DFT results

According to LDA, rhombohedral TaMo2N3 (No. 155) has a density of states within about 0.4 eV of the Fermi energy of 0.506 states/eV per atom.
At the PBEsol level, trigonal ordered Cd0.125Hg0.375Zn0.5S (No. 156) shows a B0 of 67 GPa.
At the r2SCAN level, Ba2CdIn (Immm) shows a density of states within about 0.4 eV of the Fermi energy of 0.697 states/eV per atom.
According to r2SCAN, A15 Cr3Pt (Pm-3n) (at 4.5 GPa) has a lowest zone-center optical phonon frequency (negative if imaginary) of 84.24 cm⁻¹.
According to r2SCAN, rhombohedral ordered Mg0.25Cd0.75S0.5Se0.5 (No. 160) (ε_biax = -1% in the (0001) plane) (remark: without LO-TO splitting) has a highest-frequency Γ mode without LO–TO splitting of 312 cm⁻¹.
At the LDA level, hexagonal Ti4GaC2As (No. 187) shows a density of states within about 0.2 eV of the Fermi energy of 0.579 states/eV per atom.
According to HSE06, rhombohedral Ba2LaRuO6 (No. 148) (remark: not the ground state) has a largest atomic spin magnetic moment of 1.886 Bohr magnetons. Experiment gives Ba2LaRuO6 (P-1) an ordered moment of 1.96 μB (powder, for Ru, neutron diffraction).
At the r2SCAN level, monoclinic FeC2N2S2 (No. 12) (remark: not the ground state) shows a largest atomic spin magnetic moment of 3.393 Bohr magnetons. As measured, FeC2N2S2 (C2/m) has an ordered moment of 4.95 μB (for Fe, 10 K, neutron powder diffraction).
According to TPSS, tetragonal Ta2CO (No. 123) has a theoretical band gap of 0.00 eV.
At the PBEsol level, monoclinic CdAl2Te2Se2 (No. 5) shows a total (electronic + ionic) dielectric constant of 10.2.
According to HSE06, monoclinic ordered In0.25Ga0.25Al0.5Sb0.75As0.25 (No. 8) has an average distance from Sb to its 4 nearest neighbors of 2.690 Å and an average distance from As to its 4 nearest neighbors of 2.565 Å.
At the HSE06 level, orthorhombic Li2ZnI4 (No. 65) shows a theoretical smallest valence-to-conduction band gap at the same k-point of 3.071 eV.